DFT results

r2SCAN meta-GGA predicts that Sn$_{11}$RuO$_{24}$ (Pmmm, No. 47) has a density of 6.90 g/cm³, an energy above competing phases of 12 meV/atom and a cohesive energy of 4.87 eV/atom. DD-RSH-CAM with spin-orbit coupling predicts that ordered Cd$_{0.5}$Zn$_{0.5}$Se (P$\bar{4}$m2, No. 115) has a computed band gap of 2.24 eV. When Cd0.5Zn0.5Se (alloy, F-43m) is measured, the band gap is 2.1 eV (experimental value quoted from Adachi's 2009 compilation). r2SCAN meta-GGA gives Y$_2$Te$_5$(010) surface (Cmcm, No. 63) (remark: on (010), next to Te) a barrier to splitting gaseous CH4 in r2SCAN of 3.321 eV, an energy of CH4's fragments side by side in r2SCAN of 1.67 eV and a transition-state energy for splitting CH4 in r2SCAN of 3.32 eV. r2SCANh gives In$_{12}$V$_3$ReO$_{28}$ (Imm2, No. 44) a computed band gap of 0.83 eV.